Calculated properties

compound	space group	case	experiment	theory	remark	result
theta-Ni$_2$Si	-	-	volume 10.51 Å³/atom (diffraction)	GGA-PBEsol	-	atomic volume 10.6 Å^3/atom
MnGeO3	R3c	at 2.5 GPa	MnGeO3 (Pbca) at ambient pressure: volume 12.20 Å³/atom (diffraction)	MACE-MPA-0 (machine-learned potential)	not the ground state	atomic volume 10.4 Å^3/atom
Lu1 O8 Sc1 Ta2	Cm	-	-	GGA-PBEsol	-	theoretical bandgap 3.67 eV
La1 Mn2 Si2	I4/mmm	-3% biaxial strain in the (001) plane	unstrained La1 Mn2 Si2 (I4/mmm): ordered moment 2.74 μB (for Mn, 4.2 K, neutron powder diffraction)	GGA-PBEsol	-	DOS near E$_F$ (about ±0.2 eV) 0.571 states/eV per atom; spin polarisation of the electronic states near the Fermi level 16.28 %; max. atomic spin moment m$_s$ 1.699 Bohr magnetons; strain energy 19.39 meV/atom; mean biaxial stress (tension positive) -6.332 GPa
Ag1 Ga4	P$\bar{6}$m2	-	-	SevenNet-l3i5 (machine-learned potential)	-	atomic volume 18.6 Å^3/atom
bcc Fe	-	+2.4% uniaxial strain along [001]	unstrained Fe (Im-3m): band gap 0 eV (a metal, no gap)	LAK	-	theoretical bandgap 0.00 eV
Ga1 P1	R$\bar{3}$m	-	-	GGA-PBE	-	total energy per atom referenced to the zinc-blende (B3) structure 129.4 meV/atom
Hf1 O8 Sn2 Ti1	P3m1	+1% uniaxial strain along [0001]	-	GGA-PBE	-	strain energy 0.442 meV/atom; uniaxial normal stress (compression negative) 0.552 GPa
Ge2 Ni1 Ta1	I4/mmm	-	-	PET-OMat-S (machine-learned potential)	-	atomic volume 15.1 Å^3/atom
ScCo6Ge6	P6/mmm	-	-	DFT-LDA	-	formation energy per atom -0.44 eV atom⁻¹
Ge1 Hf1 Mg2 O6	R3	-	-	SevenNet-0+D3(BJ) (machine-learned potential)	-	atomic volume 10.7 Å^3/atom
ThSbTe	P4/nmm	+2% biaxial strain in the (100) plane, other dimensions held	-	r2SCAN meta-GGA	-	avg. NN distance r$_{NN}$ 3.274 Å; shortest center-to-vertex distance in the Te coordination polyhedron 3.341 Å; maximum first-shell bond length around tellurium 3.460 Å
scheelite-type AgTcO$_4$	-	-	-	HSE06 hybrid DFT	-	theoretical bandgap 2.75 eV
Co2 Fe2 Ni1 Pd1	P4/mmm	-	-	EAM (force field)	without LO-TO splitting	top zone-centre optical mode 276 1/cm
ordered PbS$_{0.5}$Se$_{0.5}$	P4/mmm	-	PbS0.5Se0.5 (alloy, Fm-3m): band gap 0.33 eV (300 K)	GGA-PBEsol	doubtful: the gap is so narrow that the bands may be crossed or inverted	theoretical E$_g$ (direct) 0.064 eV
Al1 Cu2 Ga1 O4	P$\bar{3}$m1	-	-	GGA-PBEsol	-	VRH shear modulus G 70.59 GPa; Young's modulus E in the Hill approximation 186.6 GPa; elastic stiffness c11 267.9 GPa; elastic stiffness c12 82.53 GPa; elastic stiffness c13 102.6 GPa
Co1 Ni1 Pd1 Pt1	P4mm	-	-	GGA-PBEsol	-	DOS near E$_F$ (about ±0.2 eV) 1.174 states/eV per atom; mean carrier speed at the Fermi energy 3.206 10⁵ m/s; spin polarisation of the electronic states near the Fermi level -63.69 %; max. atomic spin moment m$_s$ 1.960 Bohr magnetons
Cr1 O1	P4$_2$/mmc	+1.6% biaxial strain in the (001) plane, other dimensions held	-	SCAN	-	net spin moment 0.00 Bohr magnetons per atom
Cl1 Cs1	Fm$\bar{3}$m	on the lattice of RbCl	unstrained Cl1 Cs1 (Cl1 Cs1 type, Pm-3m): band gap 8.3 eV (mostly low-temperature values)	HSE06@PBE	-	theoretical bandgap 6.22 eV
Li7Mg	P-6m2	+1.6% biaxial strain in the (0001) plane	-	r2SCAN meta-GGA	doubtful: the k-mesh, or the interpolation on it, may be too coarse	atomic volume 21.2 Å^3/atom
Zr$_2$CSn MAX phase	-	-1.5% biaxial strain in the (0001) plane	-	r2SCAN meta-GGA	-	atomic volume 17.8 Å^3/atom
Li2 Nb1 O6 Ta1	R3	-	-	r2SCAN meta-GGA	-	theoretical bandgap 4.55 eV
Mo2 N3 Ti1	P6$_3$/mmc	-	-	PET-OMat-S (machine-learned potential)	without LO-TO splitting	top zone-centre optical mode 562 1/cm
Ag1 Au1 Sn2	P$\bar{3}$m1	on the lattice of AuInSn2	-	GGA-PBE	-	theoretical bandgap 0.00 eV